compound  space group  case  method  remark  average volume per atom [Å³/atom]  lab value
cesium aluminum niobium bromide (Cs₄AlNbBr₁₂)  R3̄m  -  SevenNet-l3i5 (machine-learned potential)  -  40.2  -
magnesium cadmium zinc sulfide (MgCd₃Zn₂S₆)  P3m1  +0.75% uniaxial strain along [1-100]  PET-OMat-S (machine-learned potential)  -  23.7  -
ordered In₀.₅Al₀.₅P₀.₅As₀.₅  Pmm2  +3% biaxial strain in the (001) plane  PBE  -  25.5  -
H-phase Ti₂AlC  -  at 6 GPa  PBE  -  13.4  -
δ-NbN  -  -  PBE  -  10.9  volume 10.47 Å³/atom (diffraction)
C15 ZrZn₂  -  -  PBE  -  16.8  volume 16.86 Å³/atom (diffraction)
CsTiTeSe  Pmm2  -  LDA  -  37.5  -
SnSiO4  P2  -2.4% biaxial strain in the (100) plane  PBEsol  -  13.5  -
tantalum lead selenide (TaPbSe₂)  P6̄m2  -  PBEsol  -  23.7  volume 23.96 Å³/atom (diffraction)
titanium fluoride (TiF)  P4₂/mmc  at 10 GPa  MACE-MPA-0 (machine-learned potential)  doubtful: it relaxed to a cell whose proportions differ from the given one's by over 8%  12.1  -
ZrSi  Fm-3m  -  PBE  -  19.6  ZrSi (Cmcm): volume 17.49 Å³/atom (diffraction)
ordered Ga₀.₅Al₀.₅N  P3m1  +1% biaxial strain in the (0001) plane  PET-MAD-S 1.6 (machine-learned potential)  -  11.1  -